SevenNet-l3i5 (machine-learned potential) predicts that hexagonal Mn<sub>2</sub>SeTe [P-6m2, no. 187] (uniaxially strained by -3.6% along [0001]) has a volume of 21.2 Å³/atom.
PBEsol+D3(BJ) gives tetragonal Ga<sub>2</sub>AlAs<sub>2</sub>Sb [I-4m2, no. 119] (+1% biaxial strain parallel to (001)) a volume of 24.7 Å³/atom.
r2SCAN gives tetragonal cesium potassium magnesium telluride CsKMgTe<sub>2</sub> [P-4m2, no. 115] a volume of 41.9 Å³/atom.
MACE-MPA-0 (machine-learned potential) predicts that Re3Mn3In2C2 [P-4m2] (-1.5% biaxial strain in the (001) plane) (remark: not the ground state) has a volume of 13.2 Å³/atom.
PET-OMat-S (machine-learned potential) gives RbRe2O6 [Fd-3m] a volume of 15.3 Å³/atom.
PET-MAD-S 1.6 (machine-learned potential) gives galena (PbS) [Fm-3m] (started as Pmmn) a volume of 26.8 Å³/atom. In experiments on PbS (Fm-3m), the volume is 25.86 Å³/atom (120 K, diffraction).
PBE gives Sr4Bi3 [I-43d] a volume of 38.0 Å³/atom. In experiments on it, the volume is 36.81 Å³/atom (diffraction).
PET-MAD-S 1.6 (machine-learned potential) predicts that cubic AuGa<sub>2</sub> intermetallic [Fm-3m, no. 225] has a volume of 18.8 Å³/atom. When it is measured, the volume is 18.57 Å³/atom (diffraction).